Simulation summary

| formula | space group | system | theory | remark | result | measured |
|---|---|---|---|---|---|---|
| YIr2B2 | Fddd | (0 1 0) surface, 6.9 Å film | mTASK | - | D(E) averaged from about 0.2 eV below to about 0.2 eV above EF 0.373 states/eV per atom | - |
| ordered Hf0.25Ti0.25Zr1.5Pd | I4mm | - | HSE | - | bulk modulus B 133 GPa | - |
| Hf2PtS3Se3 | Cm | sheet, 1 layer | r²SCAN+D3(BJ) | doubtful | me* 1.00 m_e | - |
| Li2CuSn2 | I4_1/amd | (1 0 1) surface, 8.6 Å film | r²SCAN+SOC | - | D(E) averaged from about 0.2 eV below to about 0.2 eV above EF 0.313 states/eV per atom | - |
| Nb6CP2 | C2/m | vanadium on the Nb site (14-fold site), 1 in 18 | LDA | doubtful: it includes the strain energy of another functional's geometry | substitutional energy 0.55 eV | - |
| ordered Cs2Rb2Zn0.5Hg0.5Bi2 | C2/m | - | LDA | doubtful: the gap is so narrow that the bands may be inverted | me* 0.21 m_e | - |
| Cs3K2AuAs2 | R-3m | (11-20) surface, 11.9 Å film | HISS | - | CBM depth below vacuum 1.54 eV | - |
| YSc4O | Cmcm | - | r²SCAN | - | D(E) averaged from about 0.4 eV below to about 0.4 eV above EF 1.040 states/eV per atom | - |
| MnWO4 | P-1 | - | GGA-PBEsol | - | unit cell dimension a 4.653 Å; lattice parameter b 5.540 Å; c 5.568 Å | - |
| A15 Cr3Rh | Pm-3n | Ni on the Rh site (NiRh), 1 in 8 | r²SCAN | - | unit cell dimension a 4.579 Å; mean dopant–neighbour distance over the 12 closest atoms 2.487 Å; relative change in volume per atom -0.971 % | - |
| NbW3 | P4_2/mmc | Sn on the Nb site (SnNb), 1 in 8 | HSE | - | substitutional energy 1.29 eV | - |
| Y3Ag3Ga8 | C2/m | Ti substituting for Y (17-fold site), 1 in 6 | GGA-PBEsol | - | D(E) averaged from about 0.4 eV below to about 0.4 eV above EF 0.370 states/eV per atom; spin polarisation of the electronic states near the Fermi level 8.52 %; net spin magnetization integrated over the cell 0.798 μB; highest spin magnetic moment among all atomic sites 0.575 μB | - |
| CsBiO2 | C2/c | neutral interstitial Cu (Cu_i), 32-atom cell | LDA | - | net spin magnetization integrated over the cell 1 μB; highest spin magnetic moment among all atomic sites 0.552 μB | - |
| Co3PtPd | R3m | (11-20) surface, 5.3 Å film | PBEsol+DMFT | - | highest long-lived on-site d-electron moment in the paramagnetic (PM) phase 1.739 μB; max. instantaneous d moment 1.948 μB; quasiparticle mass renormalisation 4.086 | - |
| ZrTi2H4 | Fd-3m | Sn on the Ti site (SnTi), 1 in 16 | r²SCAN | - | substitutional energy -0.53 eV | - |
| Ag3CdBi8S15 | P1 | close pair | r²SCAN+SOC | doubtful: it includes the strain energy of another functional's geometry | energy of the pair relative to the two isolated defects 0.100 eV | - |
| CrPt5 | P4/mmm | - | GGA-PBEsol | - | frequency of the lowest Γ-point optical mode (negative values denote imaginary frequencies) 52.67 cm-1 | - |
| ZrIr4Sn6 | - | film with its surfaces parallel to the (001) planes, about 10 Å thick (on the ordered crystal's own axes), with Pb for the outermost Sn | mBEEF | - | calculated band gap 0.00 eV | - |
| Ge2SbPTe6 | Pm | - | HSE | - | calculated band gap 0.00 eV | - |
| CsCNSe | Pnma | - | GGA-PBEsol | without LO-TO splitting | highest optical phonon frequency at Γ 2059 cm-1 | highest zone-centre phonon 2057 cm⁻¹ (powder, Raman) |
| Zr3CuAl3Si2 | P31m | Zn on the Al site (ZnAl), 1 in 9 | N12 | doubtful: it includes the strain energy of another functional's geometry | substitutional energy 0.35 eV | - |
| ZrTi5C6 | P4/mmm | neutral Zr vacancy (VZr), 48-atom cell | SOGGA | - | D(E) averaged from about 0.4 eV below to about 0.4 eV above EF 0.220 states/eV per atom | - |
| Pd2Au3Sn2 | C2/m | (1 0 0) surface, 9.2 Å film | r²SCAN | doubtful | D(E) averaged from about 0.2 eV below to about 0.2 eV above EF 0.266 states/eV per atom | - |
| Pt4Cu3Al3 | P3m1 | - | r²SCAN | - | mean atomic volume 15.4 Å3/atom | - |